Computed values

Calculations on tetragonal La$_2$Pd$_4$GaAl$_3$ (space group P-4m2, no. 115) with vdW-DF yield a N(E) within ~0.2 eV of E$_F$ of 0.682 states/eV per atom.

Calculations on BeZn2Se2Te (space group P3m1) with DFT-PBEsol yield a volume of 22 Å3/atom.

With DD-RSH-CAM, we obtain for tetragonal TaVP$_2$O$_{10}$ (space group P4mm, no. 99) (at 2 GPa) a strong optical absorption onset E$_{onset}$ at 10 μm⁻¹ of 4.923 eV, a spectral reflectance at 589 nm of 9.911 %, a n at 589 nm of 1.919, a 589 nm extinction coefficient of 0.000, a n at 193 nm of 2.172 and a 193 nm extinction coefficient of 0.715.

With GW (G₀W₀@PBE), we obtain for anatase titania (space group I4$_1$/amd, no. 141) (-1% biaxial strain in the (001) plane) a calculated lowest direct bandgap of 4.048 eV. In experiments on unstrained TiO2 (anatase, I41/amd), the smallest direct gap is 3.5 eV.

Calculations on K2MgCoH6 (space group P-3m1) with GAM yield a volume of 15 Å3/atom.

With PET-OMat-S (machine-learned potential), we obtain for monoclinic Ag$_3$AuZn (space group C2/c, no. 15) a volume of 17 Å3/atom.

Calculations on trigonal SnGe$_2$STe$_2$ (space group P-3m1, no. 164) (at 3 GPa) with r2SCAN-L yield a N(E) within ~0.2 eV of E$_F$ of 0.053 states/eV per atom.

With DFT-PBEsol, we obtain for monoclinic RuAlO$_4$ (space group P2$_1$/c, no. 14) (remark: doubtful) a heat of formation of -1.9 eV per atom.

With AM05, we obtain for tetragonal BaSr$_3$S$_4$ (space group P4/mmm, no. 123) a volume of 29 Å3/atom.

Calculations on tetragonal FeIn$_3$ (space group P4$_2$/mnm, no. 136) with r2SCAN+rVV10 (remark: doubtful: a missing or small moment may come from starting with too little spin, or none) yield a heat of formation of 0.1 eV per atom.

With MACE-MPA-0 (machine-learned potential), we obtain for rhombohedral In$_6$GaAs$_2$Sb$_5$ (space group R3m, no. 160) a bulk modulus B of 43 GPa.

Calculations on monoclinic CdMnTe$_2$ (space group Cm, no. 8) with DFT (LDA) yield an average electron effective mass of 0.15 m_e.

With rSCAN, we obtain for cubic tin(IV) selenide (SnSe$_2$) (space group Pa-3, no. 205) (remark: doubtful: it includes the strain energy of another functional's geometry) a heat of formation of -0.2 eV per atom. When SnSe2 (P-3m1) is measured, the formation enthalpy is -124.7 kJ/mol, or -0.4308 eV/atom (298 K).

Calculations on tetragonal Ti$_5$MoRu$_4$ (space group P4/mmm, no. 123) with DFT-HSE06 (remark: without LO-TO splitting) yield a maximum zone-center phonon frequency (no LO-TO splitting) of 395 cm^-1.

With DFT-r2SCAN, we obtain for Fe5Co6Ga (space group Immm) a N(E) within ~0.4 eV of E$_F$ of 0.268 states/eV per atom, a near-E$_F$ spin polarization of 7.37 % and a maximum spin magnetic moment on a single atom of 3.102 Bohr magnetons.

Calculations on tetragonal CoPd$_4$Zn (space group P4/mmm, no. 123) with DFT (LDA) yield a magnetization M of 0.4 μB per atom.

Calculations on cubic TiTaFeCo (space group F-43m, no. 216) (-3% biaxial strain in the (001) plane, other dimensions held) with r2SCAN+SOC yield a N(E) within ~0.2 eV of E$_F$ of 0.618 states/eV per atom, a maximum spin magnetic moment on a single atom of 1.255 Bohr magnetons and a largest single-atom μ$_{orb}$ (magnitude) of 0.051 Bohr magnetons.

Calculations on rutile niobium(IV) oxide (space group P4$_2$/mnm, no. 136) with DFT-r2SCAN yield a volume of 12 Å3/atom. In experiments on NbO2 (I41/a), the volume is 11.71 Å³/atom (diffraction).

With optB88-vdW, we obtain for cubic CaTlO$_3$ (space group Pm-3m, no. 221) a volume of 16 Å3/atom.

Calculations on hexagonal Zr$_3$PdNiCuAl$_3$ (space group P-6, no. 174) (+1.5% biaxial strain in the (11-20) plane) with MACE-MPA-0 (machine-learned potential) yield a volume of 17 Å3/atom.

With SevenNet-l3i5 (machine-learned potential), we obtain for trigonal SnNi$_3$Au$_3$In$_3$ (space group P3m1, no. 156) (remark: without LO-TO splitting) a maximum zone-center phonon frequency (no LO-TO splitting) of 199 cm^-1.

Calculations on orthorhombic CPb$_3$ (space group Pmmn, no. 59) with DFT-PBEsol yield a N(E) within ~0.2 eV of E$_F$ of 0.443 states/eV per atom.

With r2SCAN+D3(BJ), we obtain for monoclinic C$_4$H$_{12}$Br$_4$CuN$_2$ (space group C2/c, no. 15) (at 12 GPa) (remark: without LO-TO splitting) a maximum zone-center phonon frequency (no LO-TO splitting) of 3269 cm^-1.

With BEEF-vdW, we obtain for trigonal Sc$_4$Sb$_2$AsP (space group P-3m1, no. 164) a heat of formation of -1.1 eV per atom.

With DFT-r2SCAN, we obtain for rhombohedral FeCu$_2$Al$_4$ (space group R3m, no. 160) (R3m order with 75% unlike pairs) a D$_{calc}$ of 5.073 g/cm³, an average nearest-neighbor distance of 2.440 Å, a unit-cell parameter a of 4.076 Å and a unit-cell parameter c of 39.71 Å.

With PET-OMat-S (machine-learned potential), we obtain for cubic FeMo (space group Pm-3m, no. 221) a heat of formation of 0.2 eV per atom.

With DFT-PBEsol, we obtain for tetragonal PdGa$_5$ (space group I4/mcm, no. 140) a volume of 17 Å3/atom. When it is measured, the volume is 17.33 Å³/atom (diffraction).

Calculations on monoclinic Y$_2$Mn$_2$Ga$_2$B (space group C2/m, no. 12) with DFT-PBEsol yield a lowest ω$_{opt}$(Γ) (< 0 if imaginary) of 109.5 cm^-1.

With HSEsol, we obtain for tetragonal YLi$_2$Sn$_2$ (space group P4/nmm, no. 129) a volume of 21 Å3/atom.

With PET-OMat-S (machine-learned potential), we obtain for MoRh2Al3 (space group P4/mmm) an elastic tensor component C$_{44}$ of 109.6 GPa, a Voigt-Reuss-Hill Poisson ratio ν$_{VRH}$ of 0.316, a longitudinal sound velocity v$_l$ (polycrystalline) of 6.105 km/s, an isotropic aggregate V$_S$ of 3.163 km/s and a θ$_D$^el of 436.2 K.

With DFT (LDA), we obtain for monoclinic NbSn$_2$S$_3$Te$_2$Se (space group Cm, no. 8) a N(E) within ~0.2 eV of E$_F$ of 0.357 states/eV per atom.

With r2SCAN+rVV10, we obtain for 1T-niobium(IV) selenide (-2.4% uniaxial strain along [11-20]) a N(E) within ~0.2 eV of E$_F$ of 0.551 states/eV per atom, a Fermi-surface average of v$_F$ of 4.866 10⁵ m/s, a strain energy of 4.908 meV per atom and a uniaxial stress (+ tensile, − compressive) of -3.107 GPa.